How well do first-principles methods describe C2H7N7O3 (Fdd2)?

### Volume
| source | value | notes |
|---|---|---|
| expt. | 10.28 Å³/atom | 293 K, diffraction |
| r2SCAN+rVV10 | 9.78 Å³/atom | calculated |